Simulation summary

compound; symmetry; system; method; remark; result; experiment
MnP-type IrSi; Pnma, orthorhombic; -; vdW-DF3-opt2; -; "lattice constant a 5.551 Å; lattice constant b 3.283 Å; lattice constant c 6.264 Å"; a = 5.558, b = 3.211, c = 6.273 Å (diffraction, on the paper's own axes)
Magnéli phase W10O29; -; -; vdW-DF3-opt2; -; "lattice constant a 12.108 Å; lattice constant b 3.795 Å; lattice constant c 23.742 Å; cell angle β 94.45 degrees"; a = 12.08, b = 3.782, c = 23.62 Å (polycrystal, powder X-ray diffraction, on the paper's own axes)
Ce3Ga3Ge2O10S3; P-62c, hexagonal; with r2SCAN cell and atomic positions; r2SCAN0; -; calculated band gap 4.46 eV; -
Tl2CeP2S7; P21/c, monoclinic; -; HSEsol; -; net moment 0.08 μB/atom; -
Pd2HfGa; Fm-3m, cubic; -; r²SCAN; -; net moment 0.00 μB/atom; -
Li2SO4·H2O; P21, monoclinic; with r2SCAN cell and atomic positions; QSGW; -; calculated least direct gap 11.52 eV; -
MnI2; P-3m1; on the r2SCAN+U+rVV10 structure; G0W0@HSE06; -; calculated least direct gap 4.72 eV; MnI2 (P-3m1): band gap 4.4 eV (film, 1 layer, scanning tunnelling microscopy and spectroscopy)
YB6; Pm-3m, cubic; -; PBEsol; -; "isotropic shear modulus 78.0 GPa; isotropic Young's modulus 204 GPa; isotropic Poisson's ratio 0.309; elastic constant C11 473 GPa; elastic constant C12 30.7 GPa; elastic constant C13 30.7 GPa"; Young's modulus 383 GPa
La3Si2; P4/mbm; -; BEEF-vdW; -; volume 28.0 Å³/atom; -
Hf3Si2; P4/mbm, tetragonal; -; BEEF-vdW; -; "lattice constant a 7.020 Å; lattice constant c 3.664 Å"; a = 7, c = 3.671 Å (U3Si2 type)
rock-salt KBr; Fm-3m; -; revTPSS; -; volume 37.3 Å³/atom; volume 35.94 Å³/atom (diffraction)
B1 LiBr; -; -; revPBE+D3; of the electrons alone, at long wavelengths; "refractive index 1.88; birefringence 0.000"; refractive index 1.784 (NaCl type, at 589 nm, 291 K)